Benchmark for KF (Fm-3m)

Density
- calculated, r2SCAN+rVV10: 2.62 g/cm³
- calculated, HSE: 2.49 g/cm³
- calculated, r²SCAN: 2.57 g/cm³
- calculated, GGA-PBE: 2.422 g/cm³
- calculated, GGA-PBEsol: 2.583 g/cm³
- calculated, r2SCAN+U+rVV10: 2.62 g/cm³
- calculated, r2SCAN0: 2.6 g/cm³
- calculated, LDA: 2.815 g/cm³
- calculated, r2SCAN+U: 2.57 g/cm³
- experiment: 2.481 g/cm³ (cubic)
- experiment: 2.48 g/cm³ (cubic, 298 K)

C11
- calculated, PBE0: 65.5 GPa
- calculated, BLYP: 56.8 GPa
- calculated, r2SCANh: 78.3 GPa
- calculated, vdW-DF-cx: 66.4 GPa
- calculated, HSEsol: 74.1 GPa
- calculated, HSE: 65.5 GPa
- calculated, BEEF-vdW: 54.9 GPa
- calculated, r²SCAN: 77.4 GPa
- calculated, PBE+D4: 65.48 GPa
- calculated, LDA: 97.84 GPa
- calculated, GGA-PBEsol: 72.67 GPa
- calculated, RPBE: 43.3 GPa
- calculated, GGA-PBE: 60.48 GPa
- calculated, r2SCAN0: 79.5 GPa
- experiment: 64.85 GPa (single crystal, 298 K)

Debye temperature
- calculated, r2SCAN+D3: 326 K
- calculated, r2SCANh: 334 K
- calculated, revPBE: 300 K
- calculated, r2SCAN0: 337 K
- calculated, PBE0: 329 K
- calculated, rVV10: 331 K
- calculated, optB88-vdW: 329 K
- calculated, RPBE: 298 K
- calculated, GGA-PBE: 321.3 K
- calculated, LDA: 354 K
- calculated, PBE+D3: 324 K
- calculated, HSE: 330 K
- calculated, r²SCAN: 325 K
- calculated, revTPSS: 317 K
- experiment: 336 K (calorimetric, low-temperature limit)
- experiment: 335.9 K (from elastic constants, ultrasonic elastic constants at low temperature)
- experiment: 340 K (calorimetric)

Formation energy
- calculated, PBE0: -2.805 eV/atom
- calculated, revPBE+D3: -2.789 eV/atom
- calculated, optB86b-vdW: -2.876 eV/atom
- calculated, GGA-PBE: -2.712 eV/atom
- calculated, vdW-DF2: -3.031 eV/atom
- calculated, RPA, on the r2SCAN structure: -2.92 eV/atom
- calculated, HSE: -2.792 eV/atom
- calculated, r2SCANh: -2.943 eV/atom
- calculated, LDA: -2.916 eV/atom
- calculated, vdW-DF-cx: -2.807 eV/atom
- calculated, rVV10: -2.885 eV/atom
- calculated, GGA-PBEsol: -2.723 eV/atom
- calculated, revPBE: -2.623 eV/atom
- calculated, r²SCAN: -2.929 eV/atom
- experiment: -134.5 kcal/mol, or -2.916 eV/atom (formation enthalpy, from solid metal and gaseous halogen)
- experiment: -567 kJ/mol, or -2.94 eV/atom (formation enthalpy, 298.15 K, National Bureau of Standards evaluated thermochemical data)
- experiment: -569 kJ/mol, or -2.95 eV/atom (formation enthalpy, 298 K)

Highest zone-center phonon (calculated without LO-TO splitting)
- calculated, HSE: 175 cm⁻¹
- calculated, r2SCAN-L: 192 cm⁻¹
- calculated, vdW-DF-cx: 180 cm⁻¹
- calculated, GGA-PBEsol: 183.4 cm⁻¹
- calculated, HSE06+D3: 202 cm⁻¹
- calculated, SCAN: 199 cm⁻¹
- calculated, LDA: 211.9 cm⁻¹
- calculated, vdW-DF3-opt2: 194 cm⁻¹
- calculated, r2SCAN+D3(BJ): 206.4 cm⁻¹
- calculated, GGA-PBE: 167.1 cm⁻¹
- calculated, PBE+D3: 175.8 cm⁻¹
- calculated, optB88-vdW: 197 cm⁻¹
- calculated, r²SCAN: 193 cm⁻¹
- calculated, revTPSS: 166 cm⁻¹
- experiment: 185.8 cm⁻¹

TO phonon
- calculated, GGA-PBE: 165 cm⁻¹
- calculated, r2SCAN0: 197 cm⁻¹
- calculated, PET-OMat, harmonic, on a structure that the potential relaxed and DFT didn't: 169 cm⁻¹
- calculated, B3LYP: 174 cm⁻¹
- calculated, BEEF-vdW: 160 cm⁻¹
- calculated, rev-vdW-DF2: 189 cm⁻¹
- calculated, RPBE: 138 cm⁻¹
- calculated, r²SCAN: 193 cm⁻¹
- calculated, HSE: 175 cm⁻¹
- calculated, PET-MAD, harmonic, on a structure that the potential relaxed and DFT didn't: 204 cm⁻¹
- calculated, LDA: 210 cm⁻¹
- calculated, HSE06+D3: 202 cm⁻¹
- calculated, vdW-DF-cx: 180 cm⁻¹
- calculated, GGA-PBEsol: 179 cm⁻¹
- experiment: 190 cm⁻¹ (cubic)